{"formula": "cerium zinc silicide CeZnSi", "sg": "P6_3/mmc, hexagonal", "xc": "r2SCAN", "net magnetic moment [μB per atom]": 0.43}
{"formula": "Li-Ti-Pt-Ga compound LiTiPtGa", "sg": "F-43m, cubic", "case": "start: HSE06", "xc": "G0W0 from HSE06", "least direct gap by G0W0 from HSE06 [eV]": 1.90, "excess of the least direct gap over the band gap by G0W0 from HSE06 [eV]": 0.43}
{"formula": "Mg(ClO4)2 (magnesium perchlorate)", "sg": "C2/m, monoclinic", "xc": "r2SCAN", "density [g/cm³]": 2.43, "energy above competing phases [meV/atom]": 86, "cohesive energy [eV/atom]": 2.98, "measured": "Mg(ClO4)2 (P21/c): density 2.6 g/cm³ (given as specific gravity)"}
{"formula": "cesium protactinium sulfide CsPaS3", "sg": "Pm-3m, cubic", "case": "element: Cs", "xc": "PBEsol, harmonic", "lowest optical phonon at Γ (negative if imaginary) by PBEsol [cm⁻¹]": 63, "highest phonon at Γ without the LO shift by PBEsol [cm⁻¹]": 274, "lowest phonon among the waves that double the cell (negative if imaginary) by PBEsol [cm⁻¹]": 47, "most imaginary phonon (negative, or 0 if there is none) by PBEsol [cm⁻¹]": 0, "top of the phonon spectrum by PBEsol [cm⁻¹]": 420, "mean phonon frequency by PBEsol [cm⁻¹]": 140}
{"formula": "NaB2H7", "sg": "C2", "xc": "r2SCAN", "net magnetic moment [μB per atom]": 0.00}
{"formula": "KCr3S5", "sg": "C2/m", "xc": "r2SCAN", "remark": "the magnetic order is undecided", "largest atomic moment [μB]": 2.81, "magnetisation [T]": 0.20, "lead of parallel spins over the best other order [meV per magnetic atom]": 0.0}
{"formula": "rubidium cobalt oxide RbCo4O8", "sg": "I4/m, tetragonal", "case": "double counting: following, kelvin: 600", "xc": "PBEsol+DMFT at 600 K, paramagnetic", "paramagnet's gap by DMFT [eV]": 0.0, "mass enhancement by DMFT": 1.8, "electronic heat capacity coefficient γ by DMFT, per formula unit [mJ/(mol K²)]": 97.7, "paramagnet's largest lasting local moment along one axis by DMFT [μB]": 0.5, "largest instantaneous local moment along one axis by DMFT [μB]": 1.46}
{"formula": "Sr2MgSi2O7", "sg": "P-1", "xc": "r2SCAN", "volume [Å³ per atom]": 12.8, "measured": "Sr2MgSi2O7 (P-421m): volume 13.81 Å³/atom (293 K, diffraction)"}
{"formula": "Lu-Mn-Bi compound LuMn5Bi6", "sg": "P-3m1, trigonal", "xc": "r2SCAN", "largest atomic moment [μB]": 4.19, "magnetisation [T]": 0.76, "size of the spin polarisation at Fermi level [%]": 31, "lead of parallel spins over the best other order [meV per magnetic atom]": 12}
{"formula": "RbHgClF2", "sg": "C2/m, monoclinic", "xc": "r²SCAN+rVV10", "volume [Å³ per atom]": 21.7}
{"formula": "Ti-Nb-Hg compound TiNbHg8", "sg": "Pm-3m, cubic", "xc": "r2SCAN", "shear modulus [GPa]": 16, "Young's modulus [GPa]": 43}
{"formula": "CsPbO(CO3)", "sg": "P1, triclinic", "xc": "r2SCAN", "formation energy [eV per atom]": -1.50}
{"formula": "LiLuS2", "sg": "R-3m", "xc": "r2SCAN", "bulk modulus [GPa]": 54}
{"formula": "Sc4NiSb4", "sg": "Immm", "xc": "r2SCAN", "theoretical band gap [eV]": 0.00}
{"formula": "K2Ni3Se4", "sg": "Fddd", "xc": "r²SCAN+rVV10", "density [g/cm³]": 4.67, "energy above competing phases [meV/atom]": -34, "cohesive energy [eV/atom]": 3.78}
{"formula": "vanadium manganese phosphide VMnP4", "sg": "Cm, monoclinic", "xc": "r2SCAN", "largest atomic moment [μB]": 1.73, "magnetisation [T]": 0.00, "size of the spin polarisation at Fermi level [%]": 0.0, "lead of parallel spins over the best other order [meV per magnetic atom]": -29}
{"formula": "CrBrCl", "sg": "C2/c, monoclinic", "xc": "r²SCAN+U", "theoretical band gap [eV]": 1.84}
{"formula": "Mg-Ir-Sn compound Mg2IrSn2", "sg": "Pn-3m, cubic", "xc": "PBE", "volume [Å³ per atom]": 24.0}
{"formula": "Pd-Mn-In compound Pd2MnIn", "sg": "I4/mmm, tetragonal", "xc": "PBE", "formation energy [eV per atom]": -0.37}
{"formula": "ordered CsMg0.5Cd0.5H3", "sg": "Fm-3m, cubic", "xc": "PBE0", "volume [Å³ per atom]": 15.6}
{"formula": "neodymium osmium phosphide NdOs2P2", "sg": "I4/mmm, tetragonal", "xc": "r2SCAN", "shear modulus [GPa]": 71, "Young's modulus [GPa]": 178}
{"formula": "RbSbTe2", "sg": "R-3m, rhombohedral", "xc": "HSE06", "theoretical least direct gap [eV]": 1.64}
{"formula": "(H3O)2Sr(SO4)2", "sg": "C2, monoclinic", "xc": "r²SCAN+rVV10", "volume [Å³ per atom]": 10.7}
{"formula": "RbClO4 (rubidium perchlorate)", "sg": "P4_2/nmc, tetragonal", "xc": "HSE06", "theoretical least direct gap [eV]": 7.63}